| crystal | space group | system | functional | remark | result | measured |
|---|---|---|---|---|---|---|
| tetragonal SrTiO3 | I4/mcm | Ta substituting for Sr, 1 in 8 | r²SCAN+rVV10 | doubtful: differences from other cells or methods may come from unequal k-meshes, smearings or other settings | maximum local spin moment 0.279 μ_B | - |
| CaZnAsCl | - | S_Cl in a sheet, 1 out of 8 | PBEsol | doubtful: the moment doesn't fit the electron count, so bands are partly filled on this k-mesh | cell spin magnetic moment 0.549 μ_B; maximum local spin moment 0.050 μ_B | - |
| PdNiCuIn2(11-20) slab | P3m1 | film 8.6 angstroms in thickness | PBEsol | - | calculated bandgap 0.0 eV | - |
| CsZnAs | C2/m | Sn_As, 1 out of 12 | MACE-MPA-0 (machine-learned potential) | - | substitution energy 1.1 eV | - |
| In4GaN5(100) slab | Imm2 | film 3.4 angstroms in thickness | HSE06 | - | nearest-neighbor distance averaged over all atoms 1.954 angstrom; height difference between the highest and lowest nuclei in the film 3.232 angstrom; closest atom–atom distance 1.826 angstrom | - |
| La2PdPtSi2 | Pc | - | BEEF-vdW | doubtful: it includes the strain energy of another functional's geometry | E_f -1.0 eV atom⁻¹ | - |
| VAu8 | I4/mmm | - | MACE-MPA-0 (machine-learned potential) | not the ground state | bulk modulus B 131 GPa | - |
| Mg3Cd3S5Se | Pm | Bi_Mg (site 3 of 3), 1 out of 6 | MACE-MPA-0 (machine-learned potential) | - | substitution energy 3.2 eV | - |
| MoIrAl | - | (001) film, about 11 Å thick ({10-10} on the underlying hexagonal axes), with Ge for the outermost Al | r2SCAN | - | mean density of states in a window of roughly ±0.2 eV centred on EF 0.464 states/eV per atom | - |
| MoReS3Se | P2/m | 2D sheet, layer number N = 1 | rVV10 | - | E_f -0.5 eV atom⁻¹ | - |
| K2NaAlP2 | Ibam | Sr substituting for K, 1 in 8 | r2SCAN | doubtful: the moment doesn't fit the electron count, so bands are partly filled on this k-mesh | calculated width of the largest electronic gap close to EF 1.791 eV; calculated ε(lowest unoccupied) − ε(highest occupied) 0.000 eV | - |
| Hf6In5Sb(010) slab | Cmmm | film 19.8 angstroms in thickness | r²SCAN+SOC | doubtful: it includes the strain energy of another functional's geometry | surface energy per unit area 1.3 J m-2 | - |
| V2SnO6(11-20) slab | P-31m | film 7.3 angstroms in thickness | r2SCAN | - | nearest-neighbor distance averaged over all atoms 1.810 angstrom; height difference between the highest and lowest nuclei in the film 6.690 angstrom; closest atom–atom distance 1.656 angstrom | - |
| Co3Pd2CuSe8 | R3m | Pt_Pd (4-fold site), 1 out of 4 | MACE-MPA-0 (machine-learned potential) | - | substitution energy 0.2 eV | - |
| Rb3RhH6 | Fm-3m | Ba substituting for Rb (6-fold site), 1 in 12 | HSE06 | doubtful: a hybrid seldom loses a moment, so this one has probably kept a false state from its start | calculated width of the largest electronic gap close to EF 3.950 eV; calculated ε(lowest unoccupied) − ε(highest occupied) 0.000 eV; cell spin magnetic moment 0.000 μ_B; maximum local spin moment 0.000 μ_B | - |
| MoRu3Si2 | P4/mmm | - | r2SCAN | - | mean density of states in a window of roughly ±0.4 eV centred on EF 0.410 states/eV per atom | - |
| Na4CoO4 | P-1 | neutral V_Na (site 1 of 4), 36 atoms per supercell | r2SCAN | not the ground state | mean outward relaxation of the nearest neighbours around the defect 0.138 angstrom; maximum displacement of a host atom from its unrelaxed position 0.232 angstrom | - |
| Ti2TaMo3(110) slab | P4mm | film 6.7 angstroms in thickness | PET-OMAD-S (machine-learned potential) | - | surface energy per unit area 2.5 J m-2 | - |
| rhombohedral BaBiO3 | R-3 | - | PET-MAD-S 1.6 (machine-learned potential) | - | V/N 17 Å³ per atom | volume = 16.58 Å³/atom (diffraction) |
| Ti2Nb2CN3 | P4mm | (110) surface, 10.8 Å film | HSE06 | doubtful: it includes the strain energy of another functional's geometry | surface energy per unit area 1.3 J m-2 | - |
| MnPt2Cu6 | C2/m | - | r2SCAN | not the ground state | lattice parameter along the a axis 11.09 angstrom; lattice constant b 3.666 angstrom; lattice parameter c 5.926 angstrom; mass density 11.99 g cm⁻³; nearest-neighbor distance averaged over all atoms 2.546 angstrom; angle between the a and c axes of the conventional cell 108.2 deg | - |
| NiAu2Zn3 | P4/mmm | (101) surface, 8.6 Å film | r2SCAN | - | mean density of states in a window of roughly ±0.2 eV centred on EF 0.300 states/eV per atom | - |
| Ni5Cu6 | C2/m | - | r2SCAN | - | mean density of states in a window of roughly ±0.4 eV centred on EF 1.097 states/eV per atom | - |
| BaCo2F6(11-20) slab | P-31m | film 10.6 angstroms in thickness | r2SCAN | - | electron affinity (EA) 3.5 eV | - |
| SrCaPI | R3m | - | MS1 | doubtful: it includes the strain energy of another functional's geometry | E_f -1.6 eV atom⁻¹ | - |
| cubic dititanium carbide | - | As_Ti, 1 out of 32 | r2SCAN | - | mean density of states in a window of roughly ±0.4 eV centred on EF 0.553 states/eV per atom | - |
| LaYZn4Ga4 | Cmmm | - | PET-OMat-S (machine-learned potential) | - | G_VRH 34.32 GPa; E_VRH 88.77 GPa; highest Γ-point phonon frequency of the simulation cell 244.9 1/cm; enthalpy of mixing ΔH_mix from the I4/mmm end members YZn2Ga2 and LaZn2Ga2 3.194 meV per atom; Voigt-Reuss-Hill Poisson ratio ν_VRH 0.293; polycrystalline longitudinal sound velocity 4.220 km/s | - |
| Mn2Ga2Sn | P-3m1 | (0001) surface, 5.0 Å film | PBEsol+SOC | - | electron work function 4.7 eV | - |
| copper aluminum ditelluride (CuAlTe2) | I-42d | - | RS-DDH | - | calculated width of the largest electronic gap close to EF 1.937 eV; calculated ε(lowest unoccupied) − ε(highest occupied) 1.937 eV | band gap = 2.06 eV |
| ScZnIn | P63mc | - | r2SCAN | - | mean density of states in a window of roughly ±0.4 eV centred on EF 0.277 states/eV per atom | - |
| TaBSe | R-3m | 2D sheet, layer number N = 1 | rVV10 | - | E_f -0.7 eV atom⁻¹ | - |
| La2NiTiO6 | R-3 | - | PBEsol | not the ground state | V/N 12 Å³ per atom | - |